First-principles data

According to PBEsol, cubic Cr6GaPb [No. 200] has a volume of 12.9 Å³/atom.
At the PBEsol level, tetragonal Sr2ZrTiO6 [No. 87] shows a volume of 12.7 Å³/atom.
At the PBE level, tetragonal Hf4NbN5 [No. 139] shows a volume of 11.5 Å³/atom.
According to MACE-MPA-0 (machine-learned potential), monoclinic CoNi2Cu3Sn2 [No. 6] has a volume of 13.5 Å³/atom.
At the PBEsol level, rhombohedral WNb2Mo3Co7 [No. 160] (+0.75% biaxial strain in the (11-20) plane) shows a volume of 12.7 Å³/atom.
At the bond-order (force field) level, CdZnTe2 [P3m1] shows a volume of 30.7 Å³/atom.
According to LDA, rhombohedral KLuS2 [No. 166] (at 2 GPa) has a volume of 22.2 Å³/atom. In experiments on KLuS2 (R-3m) at ambient pressure, the volume is 24.61 Å³/atom (301 K, diffraction).
According to SevenNet-0 (machine-learned potential), trigonal In3P2As [No. 156] has a volume of 27.3 Å³/atom.
At the MACE-MPA-0 (machine-learned potential) level, monoclinic Y2Sc3N5 [No. 12] (-1.6% uniaxial strain along [100]) shows a volume of 12.8 Å³/atom.
According to PBE, tetragonal Sr2MoWO8 [No. 82] has a volume of 15.1 Å³/atom.
According to non-SCC DFTB (tight binding), beta-quartz SiO2 (at 4 GPa) has a volume of 12.7 Å³/atom. Experiment gives SiO2 (P6222) at ambient pressure a volume of 13.23 Å³/atom (diffraction).
According to PET-OMat-S (machine-learned potential), Na2CoMnO4 [I-4m2] has a volume of 10.9 Å³/atom.
According to PET-OMAD-S (machine-learned potential), monoclinic TiSn3S4Se4 [No. 8] (-3% uniaxial strain along [100]) has a volume of 23.4 Å³/atom.
At the r2SCAN level, monoclinic ordered Mg0.25Zn0.75O [No. 9] shows a volume of 11.9 Å³/atom.
At the PET-MAD-S 1.6+D3(BJ) (machine-learned potential) level, trigonal Se [No. 152] (-1% biaxial strain in the (0001) plane) (remark: doubtful: it relaxed to a cell whose proportions differ from the given one's by over 8%) shows a volume of 27.1 Å³/atom. Measurements on unstrained Se (P3121) find a volume of 27.26 Å³/atom (diffraction).
At the SevenNet-0 (machine-learned potential) level, trigonal Rb2PtC2 [No. 164] shows a volume of 26.8 Å³/atom. In the lab, Rb2PtC2 (P-3m1) shows a volume of 26.08 Å³/atom (diffraction).